DFT results

GGA-PBE gives monoclinic indium scandium oxide (InSc₃O₆) in Cm (+3.6% (010) biaxial strain) a calculated Eg of 3.1 eV.

As measured, AgHgAsS3 (Cc) has a = 6.643, c = 7.732 Å (X-ray diffraction, on the paper's own axes). As measured, unstrained AgHgAsS3 (laffittite, Cc) has a density of 6.11 g/cm³. r²SCAN gives monoclinic AgHgAsS₃ in Cc (+1.6% (010) biaxial strain) a unit-cell parameter a of 6.805 Å, a b of 11.21 Å, a unit-cell edge length c of 7.970 Å, a density of 5.735 g/cm^3, an avg. NN distance rNN of 2.345 Å and a shortest S–neighbor distance in the first coordination shell of 2.264 Å.

GGA-PBE predicts that monoclinic ordered Hf₀.₄Zr₀.₆Se₂ in C2/m has a Se-site bond length averaged over the 4 nearest neighbours of 2.862 Å.

MS2 predicts that AlIn3P4 in P-43m has an atomic volume of 24 Å³/atom.